{"compound": "Ga5N2P3", "space_group": "R3m", "method": "r2SCAN", "calculated VBM–CBM gap [eV]": 0.00}
{"compound": "RhLiS2", "space_group": "P-3m1", "method": "LDA", "remark": "doubtful", "ε(0)": 19.4}
{"compound": "Y2CBr2", "space_group": "R-3m", "system": "sheared by +3.6% between the [11-20] and [0001] axes", "method": "PET-MAD-S 1.6+D3(BJ) (machine-learned potential)", "strain energy per atom [meV atom⁻¹]": 0.872, "tangential stress [GPa]": 0.327}
{"compound": "TaCuGe2", "space_group": "P4/nmm", "method": "PET-OMat-S (machine-learned potential)", "V/N [A^3/atom]": 15.5}
{"compound": "InKRb2Br4", "space_group": "P2/m", "method": "PBEsol", "E_f [eV/atom]": -1.56}
{"compound": "L1₂-ordered AgPt3", "system": "biaxial ε∥ = +1.6%, (001) plane", "lab value": "unstrained AgPt3 (Pm-3m): volume 14.83 Å³/atom (diffraction)", "method": "LDA", "V/N [A^3/atom]": 15.1}
{"compound": "Ta2Se", "space_group": "P4/nmm", "system": "biaxial ε∥ = +3%, (001) plane", "method": "HSE06+D3(BJ)", "remark": "without LO-TO splitting", "highest Γ-point phonon frequency [1/cm]": 238}
{"compound": "TiCo2Si2", "space_group": "I4/mmm", "system": "with the lattice vectors of Co2HfSi2", "method": "HSE06", "calculated VBM–CBM gap [eV]": 0.00}
{"compound": "wurtzite boron phosphide", "space_group": "P63mc", "system": "-1.6% [11-20] uniaxial strain", "lab value": "unstrained BP (F-43m): volume 11.68 Å³/atom (diffraction)", "method": "PBEsol", "V/N [A^3/atom]": 11.4}
{"compound": "MgK2SiS4", "space_group": "I-42m", "method": "TM", "V/N [A^3/atom]": 22.6}
{"compound": "CoMn2Ge", "space_group": "F-43m", "system": "biaxial ε∥ = -3%, (001) plane", "method": "PBEsol", "remark": "doubtful: the cell isn't fully relaxed", "V/N [A^3/atom]": 11.4}
{"compound": "BaGeF6", "space_group": "R-3m", "lab value": "volume 13.63 Å³/atom (diffraction)", "method": "HSE06", "V/N [A^3/atom]": 14.1}
{"compound": "PbNiF6", "space_group": "R-3", "method": "r2SCAN", "total magnetic moment per atom [μ_B/atom]": 0.25}
{"compound": "Li4CaSb2", "space_group": "R-3m", "method": "PET-OMAD-S (machine-learned potential)", "remark": "without LO-TO splitting", "highest Γ-point phonon frequency [1/cm]": 401}
{"compound": "InKSe2", "space_group": "I-4m2", "method": "PET-OMat-S+D3(BJ) (machine-learned potential)", "lowest zone-centre optic mode frequency (negative when imaginary) [1/cm]": 60.48}
{"compound": "Ti3ZnAl2", "space_group": "P4/mmm", "method": "r2SCAN", "unit-cell edge length a [Å]": 2.801, "lattice constant c [Å]": 12.04, "theoretical density [g/cm^3]": 4.623, "avg. NN distance rNN [Å]": 2.791, "mean interatomic distance between aluminum and its 12 nearest neighbouring atoms [Å]": 2.826}
{"compound": "TiZr4NbN6", "space_group": "P4mm", "method": "PET-OMat-S (machine-learned potential)", "lowest zone-centre optic mode frequency (negative when imaginary) [1/cm]": 83.90}
{"compound": "Ga2AlInTeSe3", "space_group": "Cm", "system": "(100) biaxial strain, ε∥ = +1.6%, ε⊥ = 0", "method": "rVV10", "lowest zone-centre optic mode frequency (negative when imaginary) [1/cm]": 44.44}
{"compound": "SnAg2BeTe4", "space_group": "I-42m", "system": "sheared by +2.25% between the [100] and [001] axes", "method": "HSE06", "strain energy per atom [meV atom⁻¹]": 1.118, "tangential stress [GPa]": 0.524}
{"compound": "In5N4P", "space_group": "R3m", "system": "-2.25% uniaxial strain along [0001]", "method": "rev-vdW-DF2", "density of states N(E) averaged over approximately EF ± 0.2 eV [states/eV per atom]": 0.068}
{"compound": "Ni2BaP2", "space_group": "I4/mmm", "system": "under 4.5 GPa pressure", "method": "r2SCAN", "density of states N(E) averaged over approximately EF ± 0.2 eV [states/eV per atom]": 0.670}
{"compound": "CuCeOSe", "space_group": "P4/nmm", "method": "PBEsol", "speed of sound (shear waves, polycrystal) [km/s]": 2.297, "Debye temperature from elastic constants [K]": 299.7}
{"compound": "CuAu3", "space_group": "P63/mmc", "method": "vdW-DF-cx", "density of states N(E) averaged over approximately EF ± 0.2 eV [states/eV per atom]": 0.308}
{"compound": "AuYNa2I5Br", "space_group": "P1", "method": "PBEsol", "E_f [eV/atom]": -1.26}